Calculated properties

Ag<sub>3</sub>Sn [P6<sub>3</sub>/mmc] ((10-10)-plane biaxial strain: -1.6%) was studied in r2SCAN, where its V/N equals 18.7 Å³ per atom. As measured, unstrained Ag3Sn (Pmmn) has a volume of 18.49 Å³/atom (diffraction). Within PBEsol, hcp Fe [P63/mmc] (spins parallel) is found to have a V/N of 9.8 Å³ per atom. As measured, Fe (Im-3m) has a volume of 11.78 Å³/atom (diffraction). ordered Ta<sub>0.5</sub>Nb<sub>0.5</sub>C [P-6m2] (pressure: 10 GPa) was studied in optB88-vdW, where its V/N equals 10.9 Å³ per atom. Ir<sub>2</sub>CoPdSi<sub>2</sub> [P3m1] ((0001)-plane biaxial strain: -3%) was studied in HSEsol (remark: doubtful), where its V/N equals 12.8 Å³ per atom. Within BEEF-vdW, Cu<sub>3</sub>AsS<sub>4</sub> [P-43m] ((111)-plane biaxial strain: +2%) is found to have a V/N of 19.7 Å³ per atom. Experiment gives unstrained Cu3AsS4 (Pmn21) a volume of 18.37 Å³/atom (diffraction). Within GFN1-xTB (tight binding), Ag<sub>7</sub>Pb [Fm-3m] is found to have a V/N of 19.4 Å³ per atom. VRuCoPt [Pmmm] was studied in HSE06, where its V/N equals 12.7 Å³ per atom. Sc3NiZn2 [P-3m1] was studied in r2SCAN, where its V/N equals 17.5 Å³ per atom. Within PET-OMat-S (machine-learned potential), V<sub>2</sub>Pt<sub>3</sub>Zn [P4/mmm] is found to have a V/N of 14.4 Å³ per atom. Within GFN1-xTB (tight binding), Nb2W2S7Se [P3m1] (remark: doubtful: it relaxed to a cell whose proportions differ from the given one's by over 8%) is found to have a V/N of 16.8 Å³ per atom. W3PtS6Se2 [P3m1] was studied in GFN1-xTB (tight binding), where its V/N equals 16.5 Å³ per atom. Cs3InBr6 [Fm-3m] was studied in LDA, where its V/N equals 40.4 Å³ per atom. Within HSE06, HgCu<sub>8</sub> [I4/mmm] is found to have a V/N of 13.0 Å³ per atom. Within PET-OMAD-S (machine-learned potential), MgHg2Zn3S6 [Cm] is found to have a V/N of 21.6 Å³ per atom. Y<sub>2</sub>InC [P6<sub>3</sub>/mmc] was studied in MS0, where its V/N equals 22.9 Å³ per atom. Within LDA, calcite-type InBO3 [R-3c] (-2% uniaxial strain along [1-100]) is found to have a V/N of 10.3 Å³ per atom. In the lab, unstrained InBO3 (R-3c) shows a volume of 10.36 Å³/atom (296 K, diffraction). Within PET-MAD-S 1.6 (machine-learned potential), ScCuPb [P-62m] ((10-10)-plane biaxial strain: -0.8%) is found to have a V/N of 19.7 Å³ per atom. K<sub>2</sub>NbVS<sub>4</sub> [P-6m2] was studied in r2SCAN, where its V/N equals 19.4 Å³ per atom. BaLaMn<sub>2</sub>S<sub>5</sub> [P4/mmm] was studied in PET-OMat-S (machine-learned potential), where its V/N equals 23.0 Å³ per atom. LiAlSn<sub>2</sub>O<sub>6</sub> [Pmm2] was studied in SevenNet-l3i5 (machine-learned potential), where its V/N equals 12.6 Å³ per atom. Pb<sub>4</sub>SnS<sub>4</sub>Te [R3m] was studied in rev-vdW-DF2, where its V/N equals 28.4 Å³ per atom. BaCuSO [Pmmm] (ε_[001] = -1.5%, uniaxial) was studied in AM05, where its V/N equals 19.9 Å³ per atom. ordered Cs<sub>2</sub>Rb<sub>0.5</sub>K<sub>0.5</sub>Bi [P-62m] was studied in PBEsol, where its V/N equals 52.1 Å³ per atom. Within optB88-vdW, Al<sub>2</sub>GeS [I-42d] (pressure: 2 GPa) is found to have a V/N of 21.8 Å³ per atom. Within HSE06, Cs2InBiI6 [R-3] is found to have a V/N of 50.3 Å³ per atom. quaternary Heusler CrFeCoGe [F-43m] (-1.6% biaxial strain in the (001) plane) was studied in PBEsol, where its V/N equals 11.1 Å³ per atom. β-Ta<sub>2</sub>N (ε_[1-100] = -2.4%, uniaxial) was studied in optPBE-vdW, where its V/N equals 13.5 Å³ per atom. ordered InSe<sub>0.5</sub>S<sub>0.5</sub> [Cm] was studied in r2SCAN+D3(BJ), where its V/N equals 25.4 Å³ per atom. Within r2SCAN, GaBP<sub>2</sub> [P-4m2] is found to have a V/N of 15.6 Å³ per atom. NaRhAs [P2<sub>1</sub>3] was studied in PBEsol, where its V/N equals 21.9 Å³ per atom. R-phase NiTi [P-3] ((0001)-plane biaxial strain: +1%) was studied in PBEsol, where its V/N equals 13.2 Å³ per atom. Experimentally, unstrained NiTi (P-3) has a volume of 13.66 Å³/atom (diffraction). Within PET-OMat-S (machine-learned potential), Pb<sub>2</sub>BiInS<sub>5</sub> [Cmc2<sub>1</sub>] (remark: doubtful: it relaxed to a cell whose proportions differ from the given one's by over 8%) is found to have a V/N of 26.4 Å³ per atom.